Computed values

EV93 run on BeCsBr2Cl [Cmc21, No. 36] finished: computed E_gap = 5.60 eV
SevenNet-0 (machine-learned potential) run on InCu4Sr [F-43m, No. 216] finished: Voigt–Reuss–Hill shear modulus = 16.31 GPa, E_Hill = 45.80 GPa, elastic tensor component C11 = 97.11 GPa, elastic tensor component C12 = 70.57 GPa, elastic tensor component C44 = 18.73 GPa, isotropic Poisson ratio (VRH) = 0.404
HSEsol run on ZnCuAgAu [F-43m, No. 216] finished: computed E_gap = 0.00 eV
HSE03 run on Au2VNb [P4/mmm, No. 123], +1.5% equibiaxial strain in (110), other strain components zero finished: wavenumber of the lowest-lying optical phonon at the Brillouin zone centre (negative if imaginary) = 62.27 1/cm
r2SCAN run on Mg2SiO4 [Fd-3m], +1% biaxial strain in the (110) plane finished: ΔE vs. the undeformed cell = 2.379 meV/atom, mean in-plane normal stress in the tension-positive convention = 4.021 GPa
r2SCAN run on lead metatantalate [C2/m, No. 12] finished: computed E_gap = 3.42 eV
LDA run on Cs3Rb2AuSb2 [R-3m] finished: computed min. direct gap = 1.047 eV
r2SCAN run on CoInSi [P21/m] finished: average volume per atom = 15.4 Å³/atom
PBEsol run on SrSiO3 [P212121], on the lattice of BaSiO3 finished: static ε_r = 8.9; vs expt.: unstrained SrSiO3 (C2/c): static permittivity 7 (approximate value)
CHGNet 0.3.0 (machine-learned potential) run on CsCl-type ruthenium aluminide finished: average volume per atom = 13.5 Å³/atom; vs expt.: volume 13.39 Å³/atom (diffraction)
LDA run on WSTe [P-3m1, No. 164], under biaxial strain of +0.8% in the (0001) plane (remark: doubtful: the gap is so narrow that the bands may be crossed or inverted) finished: computed E_gap = 0.14 eV
r2SCAN run on Zn4Si3GeN8 [P1, No. 1], pressure: 6 GPa finished: average volume per atom = 10.2 Å³/atom
MS1 run on Pb5STe4 [R3m, No. 160] (remark: doubtful: it includes the strain energy of another functional's geometry) finished: ΔE_f = -0.22 eV per atom
PBEsol run on GaW2Ta [P4/mmm, No. 123] finished: ΔE_f = 0.08 eV per atom
r2SCAN+rVV10 run on RhSrGe3 [I4mm, No. 107] finished: ΔE_f = -0.62 eV per atom
PBEsol run on Ga2SeTe2 [Cc] finished: wavenumber of the lowest-lying optical phonon at the Brillouin zone centre (negative if imaginary) = 36.52 1/cm
r2SCAN run on CoLaPoO6 [P312, No. 149], under biaxial strain of +1.5% in the (0001) plane finished: a = 5.268 Å, cell length c = 5.168 Å, volumetric mass density = 6.722 g/cm3, mean distance to the closest neighbouring atom = 1.990 Å, shortest bond length from La to its first coordination sphere = 2.456 Å, maximum distance from La to its first-shell neighbors = 2.456 Å
PBEsol run on AlCuNiZr [P-3m1, No. 164] finished: bulk elastic modulus = 150 GPa
MACE-MPA-0 (machine-learned potential) run on LiLu2NbO6 [R3] finished: average volume per atom = 13.0 Å³/atom
evGW0@r2SCAN run on Ta2Ba2O7 [Imma, No. 74], under +2.4% shear between [001] and [010] finished: computed min. direct gap = 5.097 eV
GAM run on AlGa3InSb5 [R3m, No. 160], under biaxial strain of -1% in the (0001) plane finished: average volume per atom = 32.2 Å³/atom
LDA run on Sn5Ge2Si3 [R3m, No. 160] finished: near-Fermi-level density of states (DOS, window half-width ≈ 0.2 eV) = 0.184 states/eV per atom
PET-MAD-S 1.6 (machine-learned potential) run on Y3PdCu2 [P4/mmm] finished: ΔE_f = -0.46 eV per atom
SCAN run on As2SeSBr2 [Pm] (remark: doubtful: it includes the strain energy of another functional's geometry) finished: mixing energy relative to AsSeBr and AsSBr in the P21/m structure = 1.917 meV/atom
PBEsol run on BeZn2Te3 [P3m1], at 0.5 GPa (remark: without LO-TO splitting) finished: highest optical phonon frequency at Γ = 472 1/cm
r2SCAN run on Si5GeSn4 [R3m, No. 160], pressure: 2 GPa finished: near-Fermi-level density of states (DOS, window half-width ≈ 0.2 eV) = 0.019 states/eV per atom
r2SCAN run on Be3Zn2S3Se2 [R3m] finished: wavenumber of the lowest-lying optical phonon at the Brillouin zone centre (negative if imaginary) = 48.54 1/cm, mean high-frequency relative permittivity = 5.477, static refractive index n(0) averaged over directions = 2.340, optical birefringence (extraordinary minus ordinary) = 0.025
WC run on InTaS2 [P-6m2, No. 187], +2.4% [0001] uniaxial strain, lateral dimensions fixed finished: near-Fermi-level density of states (DOS, window half-width ≈ 0.2 eV) = 0.357 states/eV per atom, mean Fermi velocity ⟨v_F⟩ = 5.177 10⁵ m/s, uniaxial stress σ (positive in tension) = 2.739 GPa
PBEsol run on SnZr2Pb3O9 [P3m1, No. 156] finished: bulk elastic modulus = 133 GPa
PET-OMAD-S (machine-learned potential) run on SnCdPAs [I212121, No. 24], +2% equibiaxial strain in (100), other strain components zero finished: ΔE vs. the undeformed cell = 8.016 meV/atom, mean in-plane normal stress in the tension-positive convention = 2.317 GPa
r2SCAN run on LuNaO2 [P63/mmc, No. 194], pressure: 6 GPa finished: static ε_r = 12.1
HSE06 run on SnCu3 [P63/mmc, No. 194] (remark: without LO-TO splitting) finished: highest optical phonon frequency at Γ = 204 1/cm